First-principles data

Sn4ZnSeTe4 (R3m) was studied in HSE06, where its computed band-gap energy equals 0.00 eV.
Within mTASK, Ag2SnCl6 (R-3) (-2% biaxial strain in the (0001) plane) is found to have a computed band-gap energy of 2.92 eV.
ordered AlGaSe1.5Te1.5 (P2/m) was studied in rev-vdW-DF2, where its computed band-gap energy equals 0.00 eV.
TlC4O2F2 (P-1) (-0.75% uniaxial strain along [010]) was studied in HSE06 (remark: doubtful: it relaxed to a cell whose proportions differ from the given one's by over 8%), where its computed band-gap energy equals 4.41 eV.
BaSeP2O8 (C2/m) (-3% (001) biaxial strain) was studied in DD-r2SCANH, where its computed band-gap energy equals 5.20 eV.
tetradymite Bi2Te2S was studied in GW (G0W0@r2SCAN), where its computed band-gap energy equals 0.73 eV. When it is measured, the band gap is 0.22 eV (polycrystal, from the Seebeck coefficient against temperature).
PdPt4Ni3 (I4/mmm) (+1.5% (110) biaxial strain) was studied in HSE06, where its computed band-gap energy equals 0.00 eV.
Within HSE06, GdSH (P4/nmm) (external pressure of 6 GPa) is found to have a computed band-gap energy of 0.00 eV.